PBEsol run on AsB₄N₂P (Pm, #6), at p = 3 GPa (remark: without LO-TO splitting) finished: ω_max(Γ) = 1026 cm⁻¹
r2SCAN+D3(BJ) run on InGa3Te2Se2 (R3m) (remark: without LO-TO splitting) finished: ω_max(Γ) = 290 cm⁻¹
r2SCAN run on Br₄CrRb₂ (I4/mmm, #139), fixed Rb₂CrCl₄ cell (remark: without LO-TO splitting) finished: ω_max(Γ) = 278 cm⁻¹
LDA run on AsNb (I4₁md, #109) (remark: without LO-TO splitting) finished: ω_max(Γ) = 276 cm⁻¹ [experimental value: highest zone-centre phonon 268 cm⁻¹ (at room temperature, by Raman spectroscopy, on a single crystal)]
PBEsol run on Cd₂Pt (Fm3̄m, #225) (remark: without LO-TO splitting) finished: ω_max(Γ) = 142 cm⁻¹
r2SCAN run on cubic O₂Zn, (110)-plane biaxial strain: +0.5% (remark: without LO-TO splitting) finished: ω_max(Γ) = 880 cm⁻¹
r2SCAN+D3(BJ) run on Zn3ScAlS6 (R3m) (remark: without LO-TO splitting) finished: ω_max(Γ) = 446 cm⁻¹
PBEsol run on β-SiZr, +3% biaxial strain in (010), no Poisson relaxation (remark: without LO-TO splitting) finished: ω_max(Γ) = 353 cm⁻¹
r2SCAN run on MgIn2SnAs4 (I-42m), at 0.5 GPa (remark: without LO-TO splitting) finished: ω_max(Γ) = 295 cm⁻¹
rVV10 run on AsGeLi (R3̄m, #166) (remark: without LO-TO splitting) finished: ω_max(Γ) = 330 cm⁻¹
PBEsol run on PbTl2Se2O8 (R-3m) (remark: without LO-TO splitting) finished: ω_max(Γ) = 842 cm⁻¹
HSE06+D3 run on Cl₂FY (P6₃/mmc, #194), fixed YFBr₂ cell (remark: without LO-TO splitting) finished: ω_max(Γ) = 358 cm⁻¹
vdW-DF2 run on PbS₂ (Pnnm, #58) (remark: without LO-TO splitting) finished: ω_max(Γ) = 423 cm⁻¹
LDA run on SnGeO2 (P4mm) (remark: without LO-TO splitting) finished: ω_max(Γ) = 490 cm⁻¹
r2SCAN run on Ca₂F₆Hg (Immm, #71), (001)-plane biaxial strain: -1.2% (remark: without LO-TO splitting) finished: ω_max(Γ) = 385 cm⁻¹
HSE06 run on t-HfO₂ (remark: without LO-TO splitting) finished: ω_max(Γ) = 676 cm⁻¹ [experimental value: HfO2 (P21/c): highest zone-centre phonon 773 cm⁻¹ (Raman scattering)]
HISS+SOC run on HNPb₂ (P3̄m1, #164) (remark: without LO-TO splitting) finished: ω_max(Γ) = 526 cm⁻¹
r2SCAN run on In5As2Sb3 (R3m) (remark: without LO-TO splitting) finished: ω_max(Γ) = 209 cm⁻¹
r2SCAN+D3(BJ)-ATM run on titanite-type CaSi2O5 (C2/c) (remark: without LO-TO splitting) finished: ω_max(Γ) = 1032 cm⁻¹
r2SCAN run on BaAs2N (C2/m) (remark: without LO-TO splitting) finished: ω_max(Γ) = 764 cm⁻¹
HSE06 run on CaZr2Ir2 (I4/mmm) (remark: without LO-TO splitting) finished: ω_max(Γ) = 240 cm⁻¹
SevenNet-0 (machine-learned potential) run on MnNi7 (Fm-3m) (remark: without LO-TO splitting) finished: ω_max(Γ) = 316 cm⁻¹
HSE06 run on ordered ScTe₀.₅S₀.₅ (R3m, #160) (remark: without LO-TO splitting) finished: ω_max(Γ) = 339 cm⁻¹
PET-MAD-S 1.6 (machine-learned potential) run on chalcopyrite CuInTe₂ (remark: without LO-TO splitting) finished: ω_max(Γ) = 173 cm⁻¹